First-principles data

According to rev-vdW-DF2, AlB3N4 in Cm has a calculated smallest direct gap of 3.077 eV.

According to hybrid DFT (HSE06), monoclinic AgGaSTe in Cc has a calculated smallest direct gap of 1.573 eV.

At the hybrid DFT (HSE06) level, monoclinic BaSr$_4$N$_2$S$_2$ in C2/m shows a calculated smallest direct gap of 1.766 eV.

At the DFT-PBEsol level, Zn2PBr in P-4m2 shows a calculated smallest direct gap of 1.714 eV.

At the DD-RSH-CAM level, ilmenite-type MnGeO3 in R-3 shows a calculated smallest direct gap of 5.195 eV and a largest spin moment on one atom of 4.457 μB. Experimentally, it has an ordered moment of 4.6 μB (for Mn, 4.2 K, time-of-flight neutron powder diffraction).

At the revM06 level, rhombohedral ordered InP$_{0.5}$As$_{0.25}$Sb$_{0.25}$ in R3m shows a calculated smallest direct gap of 1.166 eV.

According to hybrid DFT (HSE06), tetragonal silver perrhenate (AgReO$_4$) in I$\bar{4}$ has a calculated smallest direct gap of 4.308 eV.

At the HSE12 level, rhombohedral magnesium cyanamide (MgCN$_2$) in R$\bar{3}$m (+2.25% biaxial strain in the (0001) plane, other dimensions held) shows a calculated smallest direct gap of 6.093 eV.

According to r2SCANh, tetragonal GaAl$_2$N$_3$ in I4/mmm (at 20 GPa) has a calculated smallest direct gap of 5.746 eV. In experiments on GaAl2N3 (alloy, P63mc), the band gap is 4.87 eV (film, optical transmittance and reflectance).

At the GW (G0W0@r2SCAN) level, rhombohedral KLaTl$_2$I$_6$ in R3 shows a calculated smallest direct gap of 4.992 eV.

According to DD-r2SCANH+SOC, beta-gallium(III) nitride has a calculated smallest direct gap of 3.469 eV. Experimentally, it has a band gap of 3.27 eV (zinc-blende, approximate value).

At the DFT-PBEsol level, rhombohedral ordered Cd$_{0.4}$Zn$_{0.6}$Se in R3m (on the lattice of Cd2Zn3S5) shows a calculated smallest direct gap of 0.974 eV.

At the DFT-PBEsol level, orthorhombic ordered Ga$_{0.5}$Al$_{0.5}$Sb in Pmm2 shows a calculated smallest direct gap of 0.619 eV.

At the hybrid DFT (HSE06) level, monoclinic magnesium tantalate (MgTa$_2$O$_6$) in C2/m shows a calculated smallest direct gap of 6.189 eV. Experimentally, MgTa2O6 (P42/mnm) has an optical gap of 4.28 eV (at an unstated temperature, from the absorption edge in transmission, on a single crystal).

At the evGW0@r2SCAN level, trigonal HgMg$_5$S$_3$Se$_3$ in P3m1 shows a calculated smallest direct gap of 2.608 eV.

At the DFT (r2SCAN) level, monoclinic ordered Sn$_{0.5}$Si$_{0.5}$PbO$_4$ in P2/m shows a calculated smallest direct gap of 0.421 eV.

At the PBEsol0 level, rhombohedral Pb$_3$MgSnTe$_5$ in R3m shows a calculated smallest direct gap of 1.357 eV.

At the hybrid DFT (HSE06) level, orthorhombic HgZn$_5$Te$_6$ in C222 shows a calculated smallest direct gap of 1.738 eV.

According to hybrid DFT (HSE06), trigonal Ba$_3$Se$_2$Te in P$\bar{3}$m1 has a calculated smallest direct gap of 2.802 eV.

According to evGW0@r2SCAN, monoclinic PbGe$_2$Br$_6$ in C2/m has a calculated smallest direct gap of 3.577 eV.

According to HSE06+D3(BJ), 1T-hafnium diselenide (+2% uniaxial strain along [0001]) has a calculated smallest direct gap of 2.242 eV. In experiments on unstrained HfSe2 (1T, P-3m1), the smallest direct gap is 2.02 eV (reflectivity).

According to PBEsol0, Cs2AcLaS3O in Pm has a calculated smallest direct gap of 4.057 eV.

At the GW (G0W0@PBE) level, InAsO4 in I41/a shows a calculated smallest direct gap of 2.834 eV.

According to hybrid DFT (HSE06), trigonal CaZn$_2$N$_2$ in P$\bar{3}$m1 has a calculated smallest direct gap of 1.850 eV. Experimentally, it has a band gap of 1.98 eV (trigonal, isostructural to CaMg2N2, ceramic, 10 K, photoluminescence).